{"formula": "Ca2LaBiO6", "sg": "R-3", "xc": "GGA-PBEsol", "shear modulus (Hill average) [GPa]": 55.79, "Young's modulus (Hill average) [GPa]": 143.4, "elastic constant C11 [GPa]": 208.8, "elastic constant C12 [GPa]": 94.55}
{"formula": "monoclinic Ca-In compound Ca5In2", "sg": "C2/c, no. 15", "case": "neutral vacancy on the In sublattice, 28-atom cell", "xc": "HISS", "density of states within about 0.4 eV of the Fermi level [states/eV per atom]": 0.410}
{"formula": "Hf3ZnGa3", "sg": "C2/m", "xc": "HISS", "density of states within about 0.4 eV of the Fermi level [states/eV per atom]": 0.345}
{"formula": "RuCo2Al3", "sg": "P4/mmm", "case": "neutral Ru vacancy, 24-atom cell, from the pure elements", "xc": "MACE-MPA-0 (machine-learned potential)", "defect formation energy [eV]": 1.18}
{"formula": "tetragonal VMo2B2 (vanadium molybdenum boride)", "sg": "P4/mbm, no. 127", "case": "(101) facet, 8.2 Å film", "xc": "r2SCAN+SOC", "density of states within about 0.2 eV of the Fermi level [states/eV per atom]": 0.487}
{"formula": "orthorhombic Hg6CdSeS6", "sg": "Imm2, no. 44", "xc": "Stillinger-Weber (force field)", "elastic Debye temperature [K]": 209.7}
{"formula": "orthorhombic CrIn2TeO8", "sg": "Cmmm, no. 65", "case": "(010) facet, 3.4 Å film", "xc": "MS0", "remark": "doubtful: it includes the strain energy of another functional's geometry", "surface energy [J/m2]": 0.84}
{"formula": "hexagonal Co-Ag compound Co3Ag", "sg": "P-6m2, no. 187", "xc": "GGA-PBEsol", "longitudinal speed of sound in a polycrystal [km/s]": 5.314, "transverse speed of sound in a polycrystal [km/s]": 2.563, "elastic Debye temperature [K]": 373.9}
{"formula": "monoclinic PtSn4S8Se2", "sg": "Cm, no. 8", "xc": "r2SCAN+D3(BJ)", "energy of formation [eV/atom]": -0.55}
{"formula": "monoclinic HfVO4 (hafnium vanadium oxide)", "sg": "P2/c, no. 13", "case": "neutral Hf-on-vanadium antisite defect, 24-atom cell", "xc": "r²SCAN", "mean outward shift of the defect site's first shell of neighbours [Å]": 0.092, "largest shift of a host atom [Å]": 0.156}
{"formula": "orthorhombic Y-Cu-Al-In compound Y3Cu3Al2In", "sg": "Amm2, no. 38", "xc": "r²SCAN", "energy of formation [eV/atom]": -0.50}
{"formula": "cubic Pd6Zn2B (palladium zinc boride)", "sg": "Fm-3m, no. 225", "xc": "WC", "calculated band gap [eV]": 0.00}
{"formula": "tetragonal ordered Cs0.25Rb0.75SrSb", "sg": "I4mm, no. 107", "xc": "GGA-PBEsol", "longitudinal speed of sound in a polycrystal [km/s]": 2.597, "transverse speed of sound in a polycrystal [km/s]": 1.361, "elastic Debye temperature [K]": 127.6}
{"formula": "monoclinic ordered BeZn2Se0.5Te2.5", "sg": "Cm, no. 8", "case": "substitutional Al on the Zn site (site 4 of 4), 1 in 12", "xc": "HSE", "remark": "doubtful", "substitution energy [eV]": 1.68}
{"formula": "orthorhombic Ba-Mg-Bi compound Ba2MgBi2", "sg": "Cmc21, no. 36", "xc": "PET-MAD-S 1.6 (machine-learned potential)", "bulk modulus [GPa]": 24}
{"formula": "V2Ti2O7", "sg": "C2/m", "case": "(010) surface, 12.8 Å film", "xc": "HSE", "remark": "doubtful", "electron affinity [eV]": 5.15}
{"formula": "tetragonal La-Y-Sn compound La2YSn", "sg": "P4/mmm, no. 123", "xc": "GGA-PBEsol", "density of states within about 0.4 eV of the Fermi level [states/eV per atom]": 1.187}
{"formula": "Pb3SnSe4", "sg": "P4/mmm", "xc": "GGA-PBEsol", "energy of formation [eV/atom]": -0.51}
{"formula": "tetragonal WO3 (tungsten oxide)", "sg": "P-421m, no. 113", "case": "substitutional Au on the W site, 25% Au", "xc": "r²SCAN", "remark": "doubtful", "net spin moment of the cell [μB]": 1, "largest spin moment on one atom [μB]": 0.230}
{"formula": "hexagonal ordered TaW0.5Mo0.5Se4", "sg": "P-6m2, no. 187", "case": "substitutional Sb on the Se site (site 2 of 4), 1 in 32", "xc": "r²SCAN", "density of states within about 0.4 eV of the Fermi level [states/eV per atom]": 0.444}
{"formula": "tetragonal Fe2YGeP", "sg": "I4mm, no. 107", "xc": "GGA-PBEsol", "elastic constant C33 [GPa]": 231.3, "elastic constant C44 [GPa]": 107.2, "Poisson's ratio (Hill average)": 0.238, "longitudinal speed of sound in a polycrystal [km/s]": 6.441, "transverse speed of sound in a polycrystal [km/s]": 3.777, "elastic Debye temperature [K]": 512.5}
{"formula": "4H-SnS2", "case": "substitutional Bi on the S site (site 2 of 2), 1 in 16", "xc": "r2SCAN+D3(BJ)-ATM", "substitution energy [eV]": 2.28}
{"formula": "fluorite-type CoSi2", "case": "substitutional Mg on the Si site, 1 in 16", "xc": "HSE03", "density of states within about 0.4 eV of the Fermi level [states/eV per atom]": 0.323}
{"formula": "tetragonal ErMn2Ge2 (erbium manganese germanide)", "sg": "I4/mmm, no. 139", "case": "(100) facet, 7.8 Å film", "xc": "GGA-PBEsol", "net moment [μB/atom]": 1.37}
{"formula": "trigonal ordered Ge0.5Si2.5C", "sg": "P3m1, no. 156", "case": "(11-20) facet, 6.7 Å film", "xc": "HSEsol", "calculated smallest direct gap [eV]": 1.024}
{"formula": "monoclinic TcRb2Br2I4", "sg": "C2/m, no. 12", "xc": "GGA-PBEsol", "volume [Å³/atom]": 34.8}
{"formula": "chalcopyrite MgGeP2", "case": "substitutional Cu on the Mg site, 1 in 10", "xc": "mBEEF", "remark": "doubtful: it includes the strain energy of another functional's geometry", "substitution energy [eV]": 2.00}
{"formula": "orthorhombic K2TiO3 (potassium titanium oxide)", "sg": "Cmcm, no. 63", "case": "substitutional Cs on the K site, 1 in 12", "xc": "PBEsol+DMFT", "largest lasting moment of a d shell in the paramagnet [μB]": 0.036, "largest instantaneous moment of a d shell [μB]": 1.211}
{"formula": "Ga3SeS2", "sg": "Cm", "xc": "rVV10", "calculated smallest direct gap [eV]": 0.732}
{"formula": "orthorhombic Sr2Rh3Sb4 (strontium rhodium antimonide)", "sg": "Fmmm, no. 69", "case": "(001) facet, 13.3 Å film", "xc": "r²SCAN", "mean distance to the nearest neighbour [Å]": 2.769, "distance between the film's outermost nuclei [Å]": 10.83, "shortest distance between two atoms [Å]": 2.596}
{"formula": "skippenite (Bi2Se2Te)", "sg": "R-3m", "case": "Ta substituting for Bi, 1 in 14", "experiment": "undoped Bi2Se2Te (alloy, R-3m): band gap = 0.25 eV (ARPES at 10-80 K)", "xc": "optB86b-vdW", "calculated widest gap near the Fermi level [eV]": 0.953, "calculated gap between filled and empty levels [eV]": 0.000}
{"formula": "Sc5InAl2", "sg": "I4/mcm", "xc": "r²SCAN", "density of states within about 0.4 eV of the Fermi level [states/eV per atom]": 0.924}